Computed values

According to r²SCAN, FeTlOF$_3$ (space group P2$_1$) has a highest spin moment of any atom of 4.080 Bohr magnetons.

According to GGA-PBEsol, an isolated sheet of WReS$_3$Se has a ΔE$_f$ of -0.5 eV atom⁻¹.

At the MACE-MPA-0 (machine-learned potential) level, anti-CdCl2-type caesium oxide (space group R$\bar{3}$m) ((0001) plane strained biaxially by -2.4%) (remark: doubtful: it relaxed to a cell whose proportions differ from the given one's by over 8%) shows a volume of 41 A^3/atom. Experimentally, unstrained Cs2O (R-3m) has a volume of 33.10 Å³/atom (diffraction).

According to HSE06@PBE, CdS (space group P63/mmc) (+2% biaxial strain in the (11-20) plane) has a calculated band gap E$_g$ of 1.2 eV. When unstrained CdS (greenockite, P63mc) is measured, the band gap is 2.4 eV.

At the LDA level, BaFeO$_3$ (space group Pm$\bar{3}$m) (applied [001]–[110] shear of +1.5%) shows a density of states N(E) averaged over approximately E$_F$ ± 0.2 eV of 0.243 states/eV per atom, a spin polarization P close to the Fermi level of -28.67 %, a highest spin moment of any atom of 2.694 Bohr magnetons, a strain energy of 1.051 meV per atom and a shear stress τ of 1.943 GPa.

According to LDA (VWN), WTiSe$_2$Te$_2$ (space group P3m1) has a density of states N(E) averaged over approximately E$_F$ ± 0.2 eV of 0.406 states/eV per atom.

At the GGA-PBEsol level, Ti$_3$NiSi$_4$ (space group Pm) (under biaxial strain of +2% in the (001) plane, other dimensions fixed) shows a mean NN distance of 2.464 Å, a smallest first-neighbour distance of titanium of 2.536 Å and a longest Ti–X distance (X = first-shell neighbor) of 2.888 Å.

According to GGA-PBEsol, HFeSe2 (space group Pnnm) (+2.4% biaxial strain in the (001) plane, other dimensions held) has a calculated band gap E$_g$ of 0.0 eV.